DFT results

Task: estimate the PET-MAD-S 1.6 (machine-learned potential) result for InAlPAs in Pmm2, No. 25 (-1.5% [001] uniaxial strain).
Answer: lowest Γ-point phonon frequency excluding acoustic modes (imaginary reported as negative) 51.54 cm-1

Q: What does HSE06 give for Sc<sub>2</sub>TiGeC in P4/mmm, No. 123?
A: The lowest Γ-point phonon frequency excluding acoustic modes (imaginary reported as negative) is 99.92 cm-1.

Q: What does PBEsol give for La<sub>2</sub>Y<sub>2</sub>PSbBi<sub>2</sub> in P2/m, No. 10 ((100) biaxial strain, ε = -2.4%)?
A: The lowest Γ-point phonon frequency excluding acoustic modes (imaginary reported as negative) is 53.36 cm-1.

Task: estimate the r2SCAN+rVV10 result for GeClBr in C2/m, No. 12 (at a pressure of 1 GPa).
Answer: lowest Γ-point phonon frequency excluding acoustic modes (imaginary reported as negative) 50.73 cm-1

Q: What does rVV10 give for alpha-SnO in P4/nmm?
A: The lowest Γ-point phonon frequency excluding acoustic modes (imaginary reported as negative) is 107.8 cm-1.

Q: What does PBEsol give for ordered Mg<sub>0.5</sub>Zn<sub>0.5</sub>Zr in P4/mmm, No. 123?
A: The lowest Γ-point phonon frequency excluding acoustic modes (imaginary reported as negative) is 98.45 cm-1, the ρ<sub>ph</sub>(300 K) in the ab plane is 22.65 μΩ·cm, the c-axis ρ<sub>e</sub>-ph at room temperature is 49.86 μΩ·cm, the dimensionless electron–phonon coupling λ<sub>el</sub>-ph is 0.578 and the electron MFP at room temperature is 3.837 nm.

Q: What does r2SCAN give for CdZn<sub>2</sub>WAs<sub>4</sub> in I-42m, No. 121?
A: The lowest Γ-point phonon frequency excluding acoustic modes (imaginary reported as negative) is 47.88 cm-1.

Task: estimate the PBEsol result for NbCoMo<sub>4</sub> in Cmm2, No. 35.
Answer: lowest Γ-point phonon frequency excluding acoustic modes (imaginary reported as negative) -53.85 cm-1

Task: estimate the r2SCAN result for BSi<sub>2</sub>As in I-42d, No. 122 (at a pressure of 1.5 GPa).
Answer: lowest Γ-point phonon frequency excluding acoustic modes (imaginary reported as negative) 157.8 cm-1

Task: estimate the PBEsol result for ordered Si<sub>0.25</sub>Ge<sub>0.75</sub>O<sub>2</sub> in C2/m, No. 12.
Answer: lowest Γ-point phonon frequency excluding acoustic modes (imaginary reported as negative) 166.4 cm-1, orientation-averaged phonon thermal conductivity at room temperature 32.05 W m⁻¹ K⁻¹ and lattice thermal conductivity (κ<sub>xx</sub> + κ<sub>yy</sub> + κ<sub>zz</sub>)/3 at room temperature with one isotope per element 33.43 W m⁻¹ K⁻¹

Q: What does r2SCAN give for Cs<sub>2</sub>LiAgThO<sub>4</sub> in Cm, No. 8 (in the unit cell of Rb<sub>2</sub>LiAgThO<sub>4</sub>)?
A: The lowest Γ-point phonon frequency excluding acoustic modes (imaginary reported as negative) is 56.67 cm-1.

Q: What does PBEsol give for NaLaTe2 in R-3m?
A: The lowest Γ-point phonon frequency excluding acoustic modes (imaginary reported as negative) is 89.35 cm-1, the orientationally averaged electronic relative permittivity ε<sub>r</sub>,∞ is 7.409, the long-wavelength refractive index n<sub>∞</sub> averaged over polarisation directions is 2.722 and the Δn (n<sub>e</sub> − n<sub>o</sub>) is -0.336.

Q: What does HSE06+D3 give for SiCl<sub>4</sub> in I-42m, No. 121?
A: The lowest Γ-point phonon frequency excluding acoustic modes (imaginary reported as negative) is 43.82 cm-1.

Q: What does HISS give for Pt<sub>6</sub>AuAs in Fm-3m, No. 225 (in the unit cell of Pt<sub>6</sub>AuSb)?
A: The lowest Γ-point phonon frequency excluding acoustic modes (imaginary reported as negative) is -140.2 cm-1.

Task: estimate the r2SCAN result for ordered Ba<sub>0.75</sub>Ca<sub>0.25</sub>O in Cmmm, No. 65.
Answer: lowest Γ-point phonon frequency excluding acoustic modes (imaginary reported as negative) -92.66 cm-1, orientationally averaged electronic relative permittivity ε<sub>r</sub>,∞ 3.864 and long-wavelength refractive index n<sub>∞</sub> averaged over polarisation directions 1.966

Q: What does PET-OMAD-S (machine-learned potential) give for wurtzite CdTe in P63mc?
A: The lowest Γ-point phonon frequency excluding acoustic modes (imaginary reported as negative) is 27.23 cm-1, the orientation-averaged phonon thermal conductivity at room temperature is 5.123 W m⁻¹ K⁻¹, the κ<sub>lat</sub> ⊥ c at room temperature is 4.838 W m⁻¹ K⁻¹, the c-axis phonon thermal conductivity κ<sub>ph</sub> at room temperature is 5.694 W m⁻¹ K⁻¹ and the lattice thermal conductivity (κ<sub>xx</sub> + κ<sub>yy</sub> + κ<sub>zz</sub>)/3 at room temperature with one isotope per element is 5.212 W m⁻¹ K⁻¹.
Experimentally, CdTe (F-43m) has a thermal conductivity of 7.5 W/(m K) (300 K) and a thermal conductivity of 5.714 W/(m K) (295 K, photopyroelectric). Experimentally, CdTe (cubic, F-43m) has a thermal conductivity of 6.3 W/(m K) (300 K).

Q: What does PET-MAD-S 1.6 (machine-learned potential) give for CaSn2S3 in P-3m1?
A: The lowest Γ-point phonon frequency excluding acoustic modes (imaginary reported as negative) is 28.10 cm-1.

Q: What does PET-MAD-S 1.6 (machine-learned potential) give for BaSrCaMoO6 in F-43m?
A: The lowest Γ-point phonon frequency excluding acoustic modes (imaginary reported as negative) is -161.4 cm-1.

Task: estimate the PET-MAD-S 1.6 (machine-learned potential) result for Hf2ZrTi3N6 in C2/m.
Answer: lowest Γ-point phonon frequency excluding acoustic modes (imaginary reported as negative) 107.0 cm-1

Task: estimate the HSE06 result for W3Ta2C5 in P-6m2.
Answer: lowest Γ-point phonon frequency excluding acoustic modes (imaginary reported as negative) 81.41 cm-1

Task: estimate the r2SCAN result for TaCr<sub>2</sub>Mn in F-43m, No. 216 ((111) biaxial strain, ε = +1.2%).
Answer: lowest Γ-point phonon frequency excluding acoustic modes (imaginary reported as negative) 220.8 cm-1

Q: What does PBEsol give for LiTlRuH<sub>6</sub> in P312, No. 149?
A: The lowest Γ-point phonon frequency excluding acoustic modes (imaginary reported as negative) is 84.13 cm-1.

Q: What does r2SCAN give for YRu<sub>2</sub>Ga<sub>2</sub>C in P4/mmm, No. 123 (in the unit cell of YFe<sub>2</sub>Ga<sub>2</sub>C)?
A: The lowest Γ-point phonon frequency excluding acoustic modes (imaginary reported as negative) is 75.21 cm-1.

Q: What does PBEsol give for Ba2TaS2Se2 in I4/mmm?
A: The lowest Γ-point phonon frequency excluding acoustic modes (imaginary reported as negative) is 61.00 cm-1, the ρ<sub>ph</sub>(300 K) in the ab plane is 57.21 μΩ·cm, the c-axis ρ<sub>e</sub>-ph at room temperature is 88.98 μΩ·cm, the dimensionless electron–phonon coupling λ<sub>el</sub>-ph is 0.330 and the electron MFP at room temperature is 5.010 nm.